DFT results

- strontium carbide-I: OFR2 average volume per atom 18.5 Å3/atom; vs experiment: volume = 19.09 Å³/atom (diffraction)
- delafossite LaCuO2: r2SCAN+D4 heat of formation -2.51 eV atom⁻¹
- rhombohedral Sr3Cr2O8 (R-3m): PBE+D3 spin moment of chromium 0.72 μ_B
- hexagonal YGa2 (P6/mmm): r2SCAN+D3 average volume per atom 20.5 Å3/atom; vs experiment: volume = 21.05 Å³/atom (diffraction)
- bismuthinite (bismuth sulfide) (Pnma): AM05 (remark: without LO-TO splitting) top zone-centre optical mode 292 cm⁻¹
- magnesium aluminate spinel (Fd-3m): BLYP bulk modulus K 175 GPa; vs experiment: bulk modulus = 196.9 GPa (spinel)
- Sc5Ga3 (P63/mcm): r2SCAN meta-GGA lattice parameter a 8.075 Å; vs experiment: a = 8.067, c = 6.036 Å (Si3Mn5 type)
- B2 nitinol: DFT (PBE) lattice parameter a 3.011 Å; vs experiment: a = 3.019 Å (CsCl type)